{"formula": "Nb8Rh", "sg": "I4/mmm, No. 139", "xc": "r²SCAN+D3(BJ)", "volume per atom [Å³ per atom]": 17.2}
{"formula": "ordered Hf0.25Zr0.5Ti0.25N", "sg": "Pmmm, No. 47", "xc": "MACE-MPA-0 (machine-learned potential)", "volume per atom [Å³ per atom]": 11.5}
{"formula": "C7H7N5O2S", "sg": "P-1, No. 2", "case": "under 6 GPa pressure", "experiment": "C7H7N5O2S (P-1) at ambient pressure: volume = 10.99 Å³/atom (296 K, diffraction)", "xc": "rVV10", "volume per atom [Å³ per atom]": 8.5}
{"formula": "Al4ZrTi2O12", "sg": "R-3, No. 148", "case": "[11-20] axis strained uniaxially by +1.5%", "xc": "r2SCAN", "volume per atom [Å³ per atom]": 9.8}
{"formula": "Nb2MnFeIr2Al2", "sg": "P-4m2, No. 115", "case": "biaxially strained by -0.75% in the (001) plane", "xc": "LDA", "volume per atom [Å³ per atom]": 13.5}
{"formula": "CdFeC2O6", "sg": "R-3", "case": "no spin", "xc": "r²SCAN+rVV10", "volume per atom [Å³ per atom]": 9.7}
{"formula": "LuMn2Sn2", "sg": "I4/mmm, No. 139", "xc": "PBEsol", "remark": "not the ground state", "volume per atom [Å³ per atom]": 20.2}
{"formula": "Mn3Fe2Co2", "sg": "Fmmm, No. 69", "case": "under 6 GPa pressure", "xc": "r2SCAN", "remark": "doubtful: the run may have ended in a false, metastable or unconverged electronic or spin state", "volume per atom [Å³ per atom]": 11.1}
{"formula": "ScRuCuSn", "sg": "F-43m, No. 216", "xc": "r2SCAN", "volume per atom [Å³ per atom]": 16.4}
{"formula": "Mn2Al", "sg": "I4/mmm", "case": "+1% biaxial strain in the (110) plane", "xc": "optPBE-vdW", "volume per atom [Å³ per atom]": 11.8}
{"formula": "NbVRu4Zn2", "sg": "P4/mmm, No. 123", "case": "[110] axis strained uniaxially by +0.5%", "xc": "PET-OMAD-S (machine-learned potential)", "volume per atom [Å³ per atom]": 13.7}
{"formula": "B1 hafnium mononitride", "experiment": "volume = 11.53 Å³/atom (diffraction)", "xc": "PBEsol", "volume per atom [Å³ per atom]": 11.3}
{"formula": "ordered In0.6Al0.4P0.6As0.4", "sg": "Cm, No. 8", "xc": "AM05", "volume per atom [Å³ per atom]": 24.7}
{"formula": "Ru5Au", "sg": "P4/mmm, No. 123", "xc": "vdW-DF-cx", "volume per atom [Å³ per atom]": 14.2}
{"formula": "C2H6IP", "sg": "Pbca, No. 61", "xc": "r²SCAN+D3(BJ)-ATM", "volume per atom [Å³ per atom]": 13.7}
{"formula": "Ni5Ge", "sg": "C2/m, No. 12", "xc": "PET-OMat-S (machine-learned potential)", "volume per atom [Å³ per atom]": 11.1}
{"formula": "Ba4SbBr5", "sg": "C2/m", "xc": "r2SCAN", "volume per atom [Å³ per atom]": 40.8}
{"formula": "IrGe4", "sg": "P3_121, No. 152", "case": "biaxially strained by -1.5% in the (0001) plane", "xc": "r2SCAN", "volume per atom [Å³ per atom]": 17.1}
{"formula": "Ge2N2O", "sg": "Imm2, No. 44", "case": "biaxially strained by +1% in the (100) plane", "experiment": "unstrained Ge2N2O (Cmc21): volume = 13.68 Å³/atom (diffraction)", "xc": "MACE-MPA-0 (machine-learned potential)", "volume per atom [Å³ per atom]": 14.4}
{"formula": "Be2SSe", "sg": "I-42d", "case": "-1% biaxial strain in the (100) plane", "xc": "PET-OMAD-S (machine-learned potential)", "volume per atom [Å³ per atom]": 15.3}
{"formula": "KCdCO3F", "sg": "P-6m2", "experiment": "volume = 14.44 Å³/atom (293 K, diffraction)", "xc": "SevenNet-0+D3(BJ) (machine-learned potential)", "volume per atom [Å³ per atom]": 14.2}
{"formula": "Cu7Sn", "sg": "Fm-3m, No. 225", "xc": "PBEsol", "volume per atom [Å³ per atom]": 12.7}
{"formula": "ordered CdSn0.5Si0.5As2", "sg": "Aem2, No. 39", "xc": "PBEsol", "volume per atom [Å³ per atom]": 25.9}
{"formula": "ZrAgZn", "sg": "P-62m, No. 189", "xc": "r²SCAN+SOC", "volume per atom [Å³ per atom]": 18.2}